crystal, space group, case, method, remark, cell volume per atom [A^3/atom], expt.
CdHgSe2, P3m1, -, DFT-PBE, -, 30.2, -
zinc-blende InP, F-43m, -, DFT-PBE, -, 26.3, volume 25.27 Å³/atom (diffraction)
antifluorite Mg₂Si, -, -, DFT-PBE, -, 21.4, volume 21.34 Å³/atom (diffraction)
NbTi, #221, -, PBEsol+SOC, -, 16.8, -
CsCl-type TiRu, -, -, DFT-PBEsol, -, 14.1, volume 14.42 Å³/atom (diffraction)
NbSiC, #129, -, DFT-PBEsol, -, 11.8, -
body-centered cubic Mo, -, pressurized to 10 GPa, spline MEAM (force field), -, 15.3, Mo (Im-3m) at ambient pressure: volume 15.59 Å³/atom (diffraction)
O3-TiNaO₂, #166, -, DFT-PBEsol, -, 10.3, -
NbC₂, #191, -, DFT-PBEsol, -, 8.7, -
Heusler Ni₂LiGe, #225, -, DFT-PBEsol, -, 11.0, -
Nb3W, Fm-3m, -, PET-OMAD-S (machine-learned potential), -, 17.0, -
MgZn3O4, Pm-3m, -, DFT-PBEsol, -, 9.7, -
Ge₅Si, #156, +0.75% equibiaxial strain in (11-20), DFT-PBEsol, -, 22.7, -
Zr₂VN₃, #139, -, DFT (r2SCAN), not the ground state; doubtful, 11.4, -
NiAs-type BiPt, -, -, DFT (LDA), -, 22.4, volume 22.13 Å³/atom (diffraction)
argutite (GeO₂), -, +1.5% equibiaxial strain in (001), MACE-MPA-0 (machine-learned potential), -, 9.9, unstrained GeO2 (P42/mnm): volume 9.21 Å³/atom (diffraction)
hcp Re, P63/mmc, +3% biaxial strain in the (10-10) plane, DFT-PBE, -, 15.5, unstrained Re (P63/mmc): volume 14.71 Å³/atom (diffraction)
fcc Cu, -, -, optB86b-vdW, -, 11.7, volume 11.81 Å³/atom (diffraction)
HfTaN2, P-6m2, -, DFT (r2SCAN), -, 11.1, -
CuI, #63, -, DFT-PBEsol, -, 23.1, CuI (F-43m): volume 29.08 Å³/atom (diffraction)
rhombohedral Al₄C₃, #166, -, DFT-PBEsol, -, 11.5, volume 11.42 Å³/atom (diffraction)
AuRhMg₂, #123, -, DFT-PBEsol, -, 15.7, -
PbLaTe₂, #123, -, DFT-PBEsol, -, 33.5, -
Cs2AgBiCl6 double perovskite, Fm-3m, at 2 GPa, SevenNet-l3i5 (machine-learned potential), -, 30.7, "Cs2AgBiCl6 (Fm-3m) at ambient pressure: volume 31.43 Å³/atom (293 K, diffraction)"